First-principles data

Formula, Space group, Functional, Result, measured
YNBr, C2/m, r2SCAN+rVV10, E_form -1.78 eV per atom, -
TlI, Fm3̄m, r2SCAN+rVV10, theoretical VBM–CBM gap 2.26 eV, TlI (Cmcm): band gap 2.79 eV
ZrRe₂Si₆, I4/mmm, DFT (r2SCAN), D_calc 8.36 g cm⁻³; E_hull (compound itself excluded from the hull) 179 meV atom⁻¹; atomization energy per atom 5.72 eV per atom; N(E_F) 0.28 per eV per atom, -
Ba2BiTaO6, R-3, hybrid DFT (HSE06), mean atomic volume 15.7 Å^3/atom, -
HgHfF₆, P4₂/m, hybrid DFT (HSE06), theoretical VBM–CBM gap 5.32 eV, -
NaGeH₃, Pnma, DFT (r2SCAN), modulus of rigidity (G) 7.3 GPa; Young's modulus 19 GPa, -
double perovskite Rb₂KScF₆, Fm3̄m, DFT (r2SCAN), D_calc 3.34 g cm⁻³; E_hull (compound itself excluded from the hull) 10 meV atom⁻¹; atomization energy per atom 4.72 eV per atom, -
KNaSiF₆, F4̄3m, DFT (r2SCAN), mean atomic volume 13.8 Å^3/atom, KNaSiF6 (Pnma): volume 13.94 Å³/atom (diffraction)